First-principles data

Calculations on Sr8RhAu2 [C2/m, monoclinic] with r2SCAN meta-GGA yield a plasma frequency of 1.98 eV, a rms Fermi velocity of 3.13 ×10⁵ m/s, a resistivity times mean free path of 43.0 ×10⁻¹⁶ Ω m², a lowest plasma frequency of 1.83 eV, a highest plasma frequency of 2.16 eV and a resistivity times mean free path along best axis of 38.7 ×10⁻¹⁶ Ω m².
With r2SCAN meta-GGA, we obtain for Mg6CrS8 [Fm-3m, cubic] an interband ε2 (0.5 eV) of 13, an interband ε2 (0.75 eV) of 5.9, an interband ε2 (1 eV) of 4.9, an interband ε2 (1.25 eV) of 1.3, an interband ε2 (1.5 eV) of 0.95 and an interband ε2 (2 eV) of 0.78.
With r2SCAN meta-GGA, we obtain for Ho5Ni2Bi [I4/mcm] a permittivity at 633 nm (ε1) of -1.4 and a permittivity at 633 nm (ε2) of 18.
Experiment gives C5H5NO4S (P212121) a volume of 9.94 Å³/atom (293 K, diffraction). With r2SCAN+rVV10, we obtain for C5H5NO4S [P2_12_12_1, orthorhombic] a volume of 9 Å³ per atom.
With r2SCAN+U, we obtain for PaUTi2O8 [P1, triclinic] a nearest neighbours (Ti–O) of 1.88 Å, a nearest neighbours (Pa–O) of 2.23 Å and a nearest neighbours (U–O) of 2.23 Å.
Calculations on Sr2BrClF2 [P4mm, tetragonal] with r2SCAN meta-GGA yield a hole mass (in the ab plane) of 4.3 m_e and a hole mass (along c) of 16 m_e.
With r2SCAN+rVV10, we obtain for TiTa2Se6 [C2/m, monoclinic] a mean interband ε2 from 800 to 2500 nm of 12.
With r2SCAN+rVV10, we obtain for C14H12F2MnO6 [P2_1/c, monoclinic] a mean spins with what they induce (Mn) of 5 μB.
Calculations on Sr2Mg3Ir2 [C2/m, monoclinic] with r2SCAN meta-GGA yield a bulk modulus of 55 GPa.
Calculations on SnV2WO8 [Cmmm, orthorhombic] with r2SCAN+U yield a field gradient Vzz (W) of -21.5 ×10²¹ V/m² and a field gradient's asymmetry (W) of 0.57.
Calculations on SrCaMgSbAs [Cmc2_1, orthorhombic] with r2SCAN+rVV10 yield a mean Bader basin volume (Sr) of 21.5 Å³, a mean Bader basin volume (Ca) of 14.6 Å³, a mean Bader basin volume (Mg) of 7.3 Å³, a mean Bader basin volume (Sb) of 56.1 Å³ and a mean Bader basin volume (As) of 43.0 Å³.
With r2SCAN meta-GGA, we obtain for NiPdGa [Pnma, orthorhombic] a shear modulus of 48.9 GPa, a Young's modulus of 134 GPa, a Poisson ratio of 0.37, a density of 9.91 g/cm³, a hydrostatic bulk modulus of 169 GPa and a universal anisotropy index of 0.73.
Calculations on CaPtInGa [C2/m, monoclinic] with r2SCAN meta-GGA yield a mean Bader charge (Ca) of 1.40 e, a mean Bader charge (Pt) of -1.58 e, a mean Bader charge (In) of 0.09 e and a mean Bader charge (Ga) of 0.09 e.
With r2SCAN+rVV10, we obtain for YSbBr6 [C2, monoclinic] a hole density of states mass of 3.8 m_e, an effective density of valence states at 300 K of 1.9e+20 per cm³ and a distance to the next valence band of 0.78 eV.
Calculations on Ca3Mg2Al [P4/mmm, tetragonal] with r2SCAN meta-GGA yield a formation energy of -0.1 eV per atom.
With r2SCAN meta-GGA, we obtain for LaNiAsN [P4/nmm, tetragonal] a volume of 16 Å³ per atom.